DFT results

## WMoO6, sheet, -1.5% biaxial strain in its plane
HSE03 results
calculated band gap: 1.9 eV

## CsHgBr3 (Amm2), at 0.5 GPa
PBE+D3 results
remark: doubtful
calculated band gap: 0.0 eV
measured: CsHgBr3 (trigonal noncentrosymmetric, P32) at ambient pressure: band gap = 3.0 eV (powder, UV-vis diffuse reflectance)

## BiSbTe₃, free-standing 2D crystal
PBE+D3(BJ) results
calculated band gap: 0.8 eV

## HfZr₂TiO₈ (Pm)
HSE03 results
calculated band gap: 4.7 eV

## MnSiN2 (Pna21), +1% biaxial strain in the (010) plane
LAK results
calculated band gap: 2.9 eV
measured: unstrained MnSiN2 (Pna21): band gap = 3.5 eV (powder, diffuse reflectance)

## PbIBr (P4/nmm)
GW (G0W0@PBE) results
calculated band gap: 2.2 eV

## SnGeSiSe₆ (Cc)
HSE06@PBE results
calculated band gap: 2.0 eV

## Be₃ZnO₃Se (Pm), uniaxial ε_[100] = +1.5%, ε_⊥ = 0
PBE results
calculated band gap: 0.4 eV

## KLaTi₂O₆ (Amm2), (001)-plane biaxial strain: +1%
RPBE results
calculated band gap: 2.3 eV

## GaAl₂PAs₂ (I-4m2), +3% biaxial strain parallel to (001), zero out-of-plane strain
GW (G0W0@PBE) results
calculated band gap: 1.7 eV

## GaBNP (P3m1), at 5 GPa
HSE06 results
calculated band gap: 1.5 eV

## ScCu₂GaO₄ (P-3m1)
HSE03 results
calculated band gap: 2.5 eV

## gallium(II) sulfide (R-3m), [1-100] axis strained uniaxially by -2%
HSE06@PBE results
calculated band gap: 2.2 eV
measured: GaS (3-layer polytype, R-3m): band gap = 2.55 eV (film, room-temperature photoluminescence)

## CuPt-ordered InGaP₂ (R3m)
PBE results
calculated band gap: 0.7 eV
measured: band gap = 1.8 eV (CuPt-ordered, 298 K, approximate, spontaneously ordered sample)

## Ga4SnO8 (C2/m)
PBE0@PBE results
calculated band gap: 4.6 eV

## zinc blende germanium carbide
GW (G0W0@PBE) results
calculated band gap: 2.3 eV

## YAlN₂ (Cm), keeping the InAlN₂ lattice
PBEsol results
calculated band gap: 1.7 eV

## InAlO₃ (R32), (11-20)-plane biaxial strain: +1.6%
HSE06@PBE results
calculated band gap: 4.0 eV

## W₃S₄Se₂, free-standing 2D crystal, biaxially strained in plane by +4.5%
HSE06 results
calculated band gap: 1.4 eV

## B3NP2 (Imm2), +2% biaxial strain in the (100) plane
HSE06@PBE results
calculated band gap: 1.4 eV

## 21R-silicon carbide (R3m), (0001)-plane biaxial strain: +3.6%
GFN1-xTB (tight binding) results
calculated band gap: 2.1 eV
measured: unstrained SiC (21R, R3m): band gap = 2.86 eV (exciton energy gap, at 4.2 or 6 K)

## SnSi₄C₅ (P3m1), [1-100] axis strained uniaxially by +2%
PBEsol results
calculated band gap: 0.8 eV

## WMoS₂Se₂ (Pm), (001)-plane biaxial strain: -4.5%
HSE06@PBE results
calculated band gap: 1.4 eV
measured: WMoS2Se2 (alloy, P63/mmc): optical gap = 1.74 eV (nanostructure, UV-Vis absorbance)

## Y₃Ti₃Al₂C₂ (P4mm)
LDA results
calculated band gap: 0.0 eV

## AuHgPb₈ (C222), (010)-plane biaxial strain: +3%
vdW-DF-cx results
calculated band gap: 0.0 eV

## HfZrO4 (P-4m2), +1.5% biaxial strain in the (001) plane, other dimensions held
HSE06@PBE results
calculated band gap: 6.1 eV

## Ge5SiN8 (R-3m)
PBE results
calculated band gap: 2.2 eV

## Mo₂Fe₂NiSi₄ (P3m1)
PBE results
calculated band gap: 0.0 eV

## GaAl₄BN₆ (Cm), at 3 gigapascals
PBE results
calculated band gap: 3.5 eV

## IrCu₂Sn (R3m), at 2.5 gigapascals
PBEsol results
calculated band gap: 0.0 eV

## zirconium titanate (C2/m), +1.5% biaxial strain parallel to (010), zero out-of-plane strain
HSE03 results
calculated band gap: 4.7 eV
measured: unstrained ZrTiO4 (alloy, Pbcn): band gap = 3.65 eV (diffuse reflectance at room temperature)

## TaVS₅ (Pmm2), sheared by +2.25% between the [100] and [010] axes
optB88-vdW results
calculated band gap: 0.0 eV